Task: estimate the DFT-PBEsol result for Hg₂Mg₂Se₃Te (space group No. 115) ((100) biaxial strain, ε = +0.8%).
Answer: volume 29 Å³ per atom

Task: estimate the DFT-r2SCAN result for Ta₅W (space group No. 12).
Answer: volume 18 Å³ per atom

Task: estimate the SevenNet-l3i5 (machine-learned potential) result for La3NbO7 (space group Cmcm).
Answer: volume 15 Å³ per atom
Experimentally, it has a volume of 15.01 Å³/atom (diffraction).

Q: What does SevenNet-l3i5 (machine-learned potential) give for MgNiIn (space group No. 107)?
A: The volume is 17 Å³ per atom.